{"formula": "LiLu4ScS8", "sg": "F-43m", "xc": "PET-OMat-S (machine-learned potential)", "formation energy [eV/atom]": -1.95}
{"formula": "Pb3ZrTi2O9", "sg": "Cmm2", "xc": "DFT (PBE)", "formation energy [eV/atom]": -2.36}
{"formula": "alpha-Si₃N₄", "xc": "DFT (LDA)", "remark": "doubtful: it includes the strain energy of another functional's geometry", "formation energy [eV/atom]": -1.65, "experiment": "formation enthalpy -828.7 kJ/mol, or -1.227 eV/atom (powder, 298.15 K, fluorine combustion calorimetry)"}
{"formula": "monoclinic HfSnP₂Cl₂", "sg": "Pm, No. 6", "xc": "DFT (PBEsol)", "remark": "doubtful: it includes the strain energy of another functional's geometry", "formation energy [eV/atom]": -0.81}
{"formula": "tetragonal MgO₂", "sg": "P4₂/mnm, No. 136", "xc": "MACE-MPA-0 (machine-learned potential)", "formation energy [eV/atom]": -1.22, "experiment": "MgO2 (Pa-3): formation enthalpy -148.9 kcal/mol, or -2.152 eV/atom (298 K)"}
{"formula": "cubic NiCu", "sg": "Pm3̄m, No. 221", "xc": "DFT (LDA)", "formation energy [eV/atom]": 0.09}
{"formula": "PbSiC2", "sg": "P-4m2", "xc": "DFT (LDA)", "formation energy [eV/atom]": 0.73}
{"formula": "orthorhombic Y₂ScAlN₄", "sg": "Pmm2, No. 25", "xc": "DFT (LDA)", "remark": "doubtful: it includes the strain energy of another functional's geometry", "formation energy [eV/atom]": -1.72}
{"formula": "rhombohedral Pb₇S₄Se₃", "sg": "R3̄m, No. 166", "xc": "DFT (PBEsol)", "formation energy [eV/atom]": -0.55}
{"formula": "WMo3O12", "sg": "Pm", "xc": "r2SCAN+rVV10", "formation energy [eV/atom]": -2.12}
{"formula": "tetragonal MnFe₂Ni₉", "sg": "P4/mmm, No. 123", "xc": "DFT (PBE)", "formation energy [eV/atom]": -0.10}
{"formula": "cubic LaOs₄Bi₁₂", "sg": "Im3̄, No. 204", "xc": "LAK", "remark": "doubtful: it includes the strain energy of another functional's geometry", "formation energy [eV/atom]": 0.24}
{"formula": "trigonal Sn₂SiGe₃", "sg": "P3m1, No. 156", "xc": "r2SCAN+rVV10", "formation energy [eV/atom]": 0.11}
{"formula": "tetragonal AgGaO₂", "sg": "I4̄2d, No. 122", "xc": "DFT (PBE)", "formation energy [eV/atom]": -1.16}
{"formula": "hexagonal InB₂As₃", "sg": "P6̄m2, No. 187", "xc": "PET-OMat-S (machine-learned potential)", "remark": "doubtful: it includes the strain energy of another functional's geometry", "formation energy [eV/atom]": 0.39}
{"formula": "P2Se", "sg": "I41/amd", "xc": "DFT (PBEsol)", "formation energy [eV/atom]": 0.19}
{"formula": "tetragonal Pb₂SnS₂Te", "sg": "I4mm, No. 107", "xc": "PET-OMAD-S (machine-learned potential)", "formation energy [eV/atom]": -0.40}
{"formula": "Hf2VN3", "sg": "I4/mmm", "xc": "MACE-MPA-0 (machine-learned potential)", "formation energy [eV/atom]": -1.56}
{"formula": "rhombohedral Li₂TaNbO₆", "sg": "R3, No. 146", "xc": "r2SCAN+rVV10", "remark": "doubtful: it includes the strain energy of another functional's geometry", "formation energy [eV/atom]": -2.95}
{"formula": "monoclinic Li₂As₃", "sg": "C2/m, No. 12", "xc": "DFT (LDA)", "formation energy [eV/atom]": -0.26}
{"formula": "trigonal HfSnS₂Se₂", "sg": "P3m1, No. 156", "xc": "DFT (r2SCAN)", "remark": "doubtful: it includes the strain energy of another functional's geometry", "formation energy [eV/atom]": -1.07}
{"formula": "HfZrNb2O8", "sg": "I-4", "xc": "SevenNet-0 (machine-learned potential)", "formation energy [eV/atom]": -2.86}
{"formula": "trigonal Ni₂Cu", "sg": "P3̄m1, No. 164", "xc": "MACE-MPA-0 (machine-learned potential)", "formation energy [eV/atom]": 0.02}
{"formula": "cubic MnCoCr₄O₈", "sg": "F4̄3m, No. 216", "xc": "PBE+U", "formation energy [eV/atom]": -2.23}